{"formula": "HfZrO4", "sg": "P-4m2", "case": "uniaxial strain ∥ [001]: +1.2%", "xc": "DFT (PBEsol)", "remark": "without LO-TO splitting", "highest Γ-point phonon frequency [cm^-1]": 658}
{"formula": "TaNbC2", "sg": "P-6m2", "case": "biaxial ε∥ = +1.6%, (0001) plane", "xc": "DFT-LDA", "remark": "without LO-TO splitting", "highest Γ-point phonon frequency [cm^-1]": 714}
{"formula": "MgNiFe4O8", "sg": "F-43m", "xc": "PET-OMat-S (machine-learned potential)", "remark": "without LO-TO splitting", "highest Γ-point phonon frequency [cm^-1]": 700}
{"formula": "AlGa", "sg": "P4/mmm", "case": "at 6 GPa", "xc": "rVV10", "remark": "without LO-TO splitting", "highest Γ-point phonon frequency [cm^-1]": 266}
{"formula": "HfZrN2O", "sg": "Cm", "xc": "MACE-MPA-0 (machine-learned potential)", "remark": "without LO-TO splitting", "highest Γ-point phonon frequency [cm^-1]": 686}
{"formula": "rock-salt ZnO", "case": "(001) in-plane biaxial strain of +1.6%, no out-of-plane cell relaxation", "measured": "ZnO (P63mc): highest zone-centre phonon = 552 cm⁻¹ (the silent B1 mode, at 10 K, by inelastic neutron scattering, on a single crystal)", "xc": "DFT (PBEsol)", "remark": "without LO-TO splitting", "highest Γ-point phonon frequency [cm^-1]": 241}
{"formula": "2H-CuAlO2", "sg": "P6_3/mmc", "case": "biaxial ε∥ = -1.2%, (0001) plane", "measured": "unstrained CuAlO2 (delafossite, R-3m): highest zone-centre phonon = 767 cm⁻¹ (powder, Raman spectroscopy)", "xc": "PET-OMat-S (machine-learned potential)", "remark": "without LO-TO splitting", "highest Γ-point phonon frequency [cm^-1]": 828}
{"formula": "cubic NaTaO3", "case": "uniaxial strain ∥ [001]: -3%", "xc": "DFT (PBE)", "remark": "without LO-TO splitting", "highest Γ-point phonon frequency [cm^-1]": 677}
{"formula": "SbS2F", "sg": "P42/mmc", "xc": "SevenNet-0 (machine-learned potential)", "remark": "without LO-TO splitting", "highest Γ-point phonon frequency [cm^-1]": 272}
{"formula": "WNi2", "sg": "I4/mmm", "xc": "DFT (PBE)", "remark": "without LO-TO splitting", "highest Γ-point phonon frequency [cm^-1]": 251}
{"formula": "LiCuClBr", "sg": "P3m1", "xc": "PET-MAD-S 1.6 (machine-learned potential)", "remark": "without LO-TO splitting", "highest Γ-point phonon frequency [cm^-1]": 371}
{"formula": "SiC", "sg": "P6_3/mmc", "case": "uniaxial strain ∥ [11-20]: +1%", "measured": "unstrained SiC (3-layer polytype, F-43m): highest zone-centre phonon = 795 cm⁻¹ (Raman)", "xc": "DFT-LDA", "remark": "without LO-TO splitting", "highest Γ-point phonon frequency [cm^-1]": 772}
{"formula": "SnC2O6", "sg": "C2", "xc": "MACE-MPA-0 (machine-learned potential)", "remark": "without LO-TO splitting", "highest Γ-point phonon frequency [cm^-1]": 1037}
{"formula": "Sc3InO6", "sg": "R3", "xc": "MACE-MPA-0 (machine-learned potential)", "remark": "without LO-TO splitting", "highest Γ-point phonon frequency [cm^-1]": 607}
{"formula": "YAlN2", "sg": "P4/mmm", "xc": "DFT (r2SCAN)", "remark": "without LO-TO splitting", "highest Γ-point phonon frequency [cm^-1]": 628}
{"formula": "MoSiC2", "sg": "P-4m2", "xc": "DFT (PBE)", "remark": "without LO-TO splitting", "highest Γ-point phonon frequency [cm^-1]": 701}